Simulation summary

| compound | symmetry | observed | theory | remark | result |
|---|---|---|---|---|---|
| orthorhombic NaRhGeO4 | Imma | - | r²SCAN | - | pressure coefficient of the band gap dE_g/dP 17.6 meV/GPa; computed volumetric deformation potential of the energy gap -2.74 eV; computed logarithmic volume derivative of the minimum direct bandgap -3.31 eV; bulk modulus (K) 155 GPa |
| monoclinic CaBe2(PO4)2 | P21/c | - | r²SCAN | - | pressure coefficient of the band gap dE_g/dP 59.4 meV/GPa; computed volumetric deformation potential of the energy gap -5.44 eV; computed logarithmic volume derivative of the minimum direct bandgap -5.44 eV; bulk modulus (K) 91.5 GPa |
| K2Mn(CO3)2 | R-3m | - | r²SCAN+U | - | pressure coefficient of the band gap dE_g/dP -60.8 meV/GPa; computed volumetric deformation potential of the energy gap 3.24 eV; computed logarithmic volume derivative of the minimum direct bandgap 3.25 eV; d ln M/d ln V 0.03; bulk modulus (K) 53.3 GPa |
| rhombohedral Ni(ClO4)2 | R-3 | - | r²SCAN+rVV10 | - | pressure coefficient of the band gap dE_g/dP 23.3 meV/GPa; computed volumetric deformation potential of the energy gap -0.55 eV; computed logarithmic volume derivative of the minimum direct bandgap -0.56 eV; d ln M/d ln V 0.00; bulk modulus (K) 23.6 GPa |
| Al2GeSe | I-42d | - | r²SCAN | - | pressure coefficient of the band gap dE_g/dP -25.8 meV/GPa; computed volumetric deformation potential of the energy gap 1.63 eV; computed logarithmic volume derivative of the minimum direct bandgap 1.27 eV; bulk modulus (K) 63.0 GPa |
| C4H10N3O5P | P-1 | - | r²SCAN+rVV10 | - | pressure coefficient of the band gap dE_g/dP 5.8 meV/GPa; computed volumetric deformation potential of the energy gap -0.10 eV; bulk modulus (K) 17.4 GPa |
| orthorhombic BaRu2O6 | Pbam | - | r²SCAN | - | pressure coefficient of the band gap dE_g/dP -4.8 meV/GPa; computed volumetric deformation potential of the energy gap 0.66 eV; computed logarithmic volume derivative of the minimum direct bandgap 0.57 eV; d ln M/d ln V 0.28; bulk modulus (K) 137 GPa |
| monoclinic CoMn2SiO4 | Cm | - | r²SCAN+U | - | pressure coefficient of the band gap dE_g/dP 21.0 meV/GPa; computed volumetric deformation potential of the energy gap -2.13 eV; computed logarithmic volume derivative of the minimum direct bandgap -1.88 eV; d ln M/d ln V 0.08; bulk modulus (K) 102 GPa |
| orthorhombic Zn2TaN3 | Cmc21 | - | r²SCAN | - | pressure coefficient of the band gap dE_g/dP -10.1 meV/GPa; computed volumetric deformation potential of the energy gap 1.59 eV; computed logarithmic volume derivative of the minimum direct bandgap 1.56 eV; bulk modulus (K) 157 GPa |
| cubic La3In5S12 | Ia-3d | - | r²SCAN+rVV10 | - | pressure coefficient of the band gap dE_g/dP 37.4 meV/GPa; computed volumetric deformation potential of the energy gap -2.65 eV; computed logarithmic volume derivative of the minimum direct bandgap -2.65 eV; bulk modulus (K) 70.6 GPa |
| orthorhombic MgSiO3 | Pbcn | bulk modulus 112 GPa (protoenstatite) | r²SCAN | - | pressure coefficient of the band gap dE_g/dP 44.0 meV/GPa; computed volumetric deformation potential of the energy gap -5.07 eV; computed logarithmic volume derivative of the minimum direct bandgap -5.07 eV; bulk modulus (K) 115 GPa |
| triclinic C28H34CdN6O10 | P-1 | - | r²SCAN+rVV10 | - | pressure coefficient of the band gap dE_g/dP -71.2 meV/GPa; computed volumetric deformation potential of the energy gap 1.27 eV; computed logarithmic volume derivative of the minimum direct bandgap 1.25 eV; bulk modulus (K) 17.8 GPa |
| rhombohedral CoSc2SnO6 | R3 | - | r²SCAN+U | - | pressure coefficient of the band gap dE_g/dP 8.1 meV/GPa; computed volumetric deformation potential of the energy gap -1.45 eV; computed logarithmic volume derivative of the minimum direct bandgap -1.27 eV; d ln M/d ln V 0.01; bulk modulus (K) 179 GPa |
| NaMoSbO5 | P21/c | - | r²SCAN | - | pressure coefficient of the band gap dE_g/dP -37.0 meV/GPa; computed volumetric deformation potential of the energy gap 1.51 eV; computed logarithmic volume derivative of the minimum direct bandgap 1.81 eV; bulk modulus (K) 40.7 GPa |
| Tl3I2Br | Immm | - | r²SCAN+rVV10 | - | pressure coefficient of the band gap dE_g/dP -200 meV/GPa; computed volumetric deformation potential of the energy gap 3.87 eV; computed logarithmic volume derivative of the minimum direct bandgap 3.62 eV; bulk modulus (K) 19.4 GPa |
| cubic MgCr2Te4 | Fd-3m | - | r²SCAN+rVV10 | - | pressure coefficient of the band gap dE_g/dP -6.8 meV/GPa; computed volumetric deformation potential of the energy gap 0.37 eV; computed logarithmic volume derivative of the minimum direct bandgap -1.91 eV; d ln M/d ln V 0.57; bulk modulus (K) 54.8 GPa |
| cubic TlMnCl3 | - | - | r²SCAN+U+rVV10 | - | pressure coefficient of the band gap dE_g/dP -65.8 meV/GPa; computed volumetric deformation potential of the energy gap 2.73 eV; computed logarithmic volume derivative of the minimum direct bandgap 2.41 eV; d ln M/d ln V 0.13; bulk modulus (K) 41.4 GPa |
| monoclinic C10H18N2NiO8 | P21/c | - | r²SCAN+rVV10 | - | pressure coefficient of the band gap dE_g/dP 36.1 meV/GPa; computed volumetric deformation potential of the energy gap -0.71 eV; computed logarithmic volume derivative of the minimum direct bandgap 1.06 eV; d ln M/d ln V -0.02; bulk modulus (K) 19.6 GPa |
| Ag2ZnSiTe4 | I-42m | - | r²SCAN+rVV10 | - | pressure coefficient of the band gap dE_g/dP 49.0 meV/GPa; computed volumetric deformation potential of the energy gap -2.46 eV; computed logarithmic volume derivative of the minimum direct bandgap -2.46 eV; bulk modulus (K) 50.2 GPa |
| tetragonal CrTiMoO6 | P42nm | - | r²SCAN+U | - | pressure coefficient of the band gap dE_g/dP -7.3 meV/GPa; computed volumetric deformation potential of the energy gap 1.72 eV; computed logarithmic volume derivative of the minimum direct bandgap 2.37 eV; d ln M/d ln V 0.28; bulk modulus (K) 237 GPa |
| LaAgSeS | R-3m | - | r²SCAN+rVV10 | - | pressure coefficient of the band gap dE_g/dP 31.8 meV/GPa; computed volumetric deformation potential of the energy gap -1.99 eV; computed logarithmic volume derivative of the minimum direct bandgap -2.15 eV; bulk modulus (K) 62.7 GPa |
| HoPS4 | I41/acd | - | r²SCAN | 4f levels left out | pressure coefficient of the band gap dE_g/dP 27.0 meV/GPa; computed volumetric deformation potential of the energy gap -1.24 eV; computed logarithmic volume derivative of the minimum direct bandgap -1.38 eV; bulk modulus (K) 45.8 GPa |
| tetragonal Ba3Ti2S7 | I4/mmm | - | r²SCAN | - | pressure coefficient of the band gap dE_g/dP -21.3 meV/GPa; computed volumetric deformation potential of the energy gap 1.41 eV; computed logarithmic volume derivative of the minimum direct bandgap 1.42 eV; bulk modulus (K) 65.9 GPa |
| perovskite CuSeO3 | - | - | r²SCAN | - | pressure coefficient of the band gap dE_g/dP 21.2 meV/GPa; computed volumetric deformation potential of the energy gap -1.11 eV; computed logarithmic volume derivative of the minimum direct bandgap 2.53 eV; d ln M/d ln V 0.06; bulk modulus (K) 52.4 GPa |
| hexagonal NaNbSe2 | P63/mmc | - | r²SCAN | - | pressure coefficient of the band gap dE_g/dP 18.2 meV/GPa; computed volumetric deformation potential of the energy gap -1.24 eV; computed logarithmic volume derivative of the minimum direct bandgap -2.51 eV; bulk modulus (K) 68.1 GPa |
| orthorhombic BaCaMnSe3 | Cmcm | - | r²SCAN+rVV10 | - | pressure coefficient of the band gap dE_g/dP -64.1 meV/GPa; computed volumetric deformation potential of the energy gap 2.42 eV; computed logarithmic volume derivative of the minimum direct bandgap 1.29 eV; d ln M/d ln V 0.07; bulk modulus (K) 37.7 GPa |
| AgZnInSe3 | Cm | - | r²SCAN+rVV10 | - | pressure coefficient of the band gap dE_g/dP 37.9 meV/GPa; computed volumetric deformation potential of the energy gap -2.19 eV; computed logarithmic volume derivative of the minimum direct bandgap -2.10 eV; bulk modulus (K) 57.9 GPa |
| orthorhombic ordered Mg0.5Zn0.5Se | Pmn21 | - | r²SCAN+rVV10 | - | pressure coefficient of the band gap dE_g/dP 75.7 meV/GPa; computed volumetric deformation potential of the energy gap -4.41 eV; computed logarithmic volume derivative of the minimum direct bandgap -4.41 eV; bulk modulus (K) 58.3 GPa |
| monoclinic Cu(O2)F3 | P2/m | - | r²SCAN+rVV10 | - | pressure coefficient of the band gap dE_g/dP 22.5 meV/GPa; computed volumetric deformation potential of the energy gap -0.56 eV; computed logarithmic volume derivative of the minimum direct bandgap -0.65 eV; d ln M/d ln V 0.14; bulk modulus (K) 24.9 GPa |
| rhombohedral CaBiF6 | R-3 | - | r²SCAN | - | pressure coefficient of the band gap dE_g/dP 106 meV/GPa; computed volumetric deformation potential of the energy gap -0.27 eV; computed logarithmic volume derivative of the minimum direct bandgap 0.00 eV; d ln M/d ln V -0.01; bulk modulus (K) 2.5 GPa |
| Föppl-structure Li2O2 | - | bulk modulus 94.77 GPa (powder, synchrotron XRD in a diamond anvil cell to 57 GPa) | r²SCAN | - | pressure coefficient of the band gap dE_g/dP 18.8 meV/GPa; computed volumetric deformation potential of the energy gap -1.52 eV; computed logarithmic volume derivative of the minimum direct bandgap -1.55 eV; bulk modulus (K) 80.8 GPa |
| tetragonal Sr2ZnRhO6 | I4/m | - | r²SCAN | - | pressure coefficient of the band gap dE_g/dP -5.4 meV/GPa; computed volumetric deformation potential of the energy gap 0.79 eV; computed logarithmic volume derivative of the minimum direct bandgap -0.89 eV; d ln M/d ln V 0.12; bulk modulus (K) 146 GPa |